Computed values

1. LaPd2Sb2 (Cmme), Hf substituting for La, 1 in 6: rev-vdW-DF2 density of states within about 0.4 eV of the Fermi level 0.402 states/eV per atom
2. TiVO₄ (P-1): HSE06 hybrid DFT (remark: doubtful) theoretical widest gap near the Fermi level 2.710 eV
3. Nb₃Mo₃AgAl (R3), Re substituting for Mo (Re_Mo), 16.7% Re doping: rSCAN density of states within about 0.4 eV of the Fermi level 0.916 states/eV per atom
4. MnAu₃(1 0 0) (I4/mmm), 8.0-Å-thick slab: DFT-LDA net magnetic moment 1.06 μB/atom
5. SrCo2Sb2 (I4/mmm), (101) surface, 12.0 Å film: HSE06 hybrid DFT (remark: doubtful) work function 4.94 eV
6. half-Heusler ZrPdGe, Nb substituting for Zr (Nb_Zr), 1 out of 8: DFT (PBEsol) substitution energy 1.91 eV
7. Ta₃Mo₂Fe(1 1 0) (P4/mmm), 8.9-Å-thick slab: HSE06 hybrid DFT net magnetic moment 0.24 μB/atom
8. Mg₂GeSi₂O₈ (C2/m): r2SCAN meta-GGA formation energy -2.71 eV/atom
9. Hf₃Zr₃NbN₈ (R-3m), W substituting for Zr (W_Zr), 1 out of 6: DFT (PBEsol) lattice constant a 6.324 Å, lattice constant c 15.42 Å, mean distance from the doped site to its 6 nearest neighbours 2.224 Å, change in volume per atom -1.425 %
10. PtSeTe(11-20) (P3m1), 7.9-Å-thick slab: DFT (PBEsol) surface energy 1.00 J/m2
11. Cu₂CdSiS₄(1 0 0) (I-42m), 5.4-Å-thick slab: r2SCAN meta-GGA theoretical smallest direct gap 1.121 eV; vs observed: bulk Cu2CdSiS4 (Pmn21): optical gap = 2.52 eV (at an unstated temperature, by diffuse reflectance spectroscopy)
12. Cu3AsSe4 (I-42m), Ag substituting for Cu (site 2 of 2), 1 in 12: OFR2 density of states within about 0.4 eV of the Fermi level 0.397 states/eV per atom
13. CuSn₂Sb₃ (Cc), Ga substituting for Sn (Ga_Sn) (site 2 of 2), 1 out of 12: BEEF-vdW (remark: doubtful: it includes the strain energy of another functional's geometry) substitution energy -0.27 eV
14. TiRhPtAu(1 0 0) (I-4m2), 9.9-Å-thick slab: DFT (PBEsol) work function 4.68 eV
15. cubic KTaO₃: HSE06 hybrid DFT shear modulus (Hill average) 137.7 GPa, Young's modulus (Hill average) 339.9 GPa, elastic constant C11 469.4 GPa, elastic constant C12 85.78 GPa, elastic constant C44 110.0 GPa, Poisson's ratio (Hill average) 0.235; vs observed: shear modulus = 124 GPa, Young's modulus = 316 GPa, C11 = 393.6 GPa, C12 = 103 GPa (cubic, single crystal, 298 K), C44 = 109 GPa (at room temperature), Poisson's ratio = 0.27
16. LiTaCoAl (F-43m), neutral antisite Al on the Ta sublattice (Al_Ta), cell size N_atoms = 32: r2SCAN+rVV10 net spin moment of the cell 2 μB, largest spin moment on one atom 0.342 μB